Calculated properties

| compound | symmetry | case | functional | mean atomic volume [Å^3/atom] | lab value |
|---|---|---|---|---|---|
| Sn4ZnSe5 | I4/mmm | pressurized to 2 GPa | r2SCAN | 25.4 | - |
| auricupride (AuCu3) | - | pressurized to 12 GPa | MACE-MPA-0 (machine-learned potential) | 12.6 | AuCu3 (Pm-3m) at ambient pressure: volume = 13.08 Å³/atom (diffraction) |
| LaSc2BiO6 | R32 | - | r2SCAN | 13.2 | - |
| YSc4N5 | C2/m | under biaxial strain of +1% in the (001) plane | LDA | 11.7 | - |
| NaLaSn2S6 | P4/mmm | - | WC | 25.0 | - |
| AgIn | P-6m2 | +2% [11-20] uniaxial strain | SevenNet-0 (machine-learned potential) | 21.6 | - |
| TaNb2C3 | Immm | +1.5% biaxial strain in the (001) plane | PBEsol | 11.3 | - |
| B20 NiSi | - | under biaxial strain of +2.4% in the (001) plane | CHGNet 0.3.0 (machine-learned potential) | 11.6 | unstrained NiSi (Pnma): volume = 12.09 Å³/atom (diffraction) |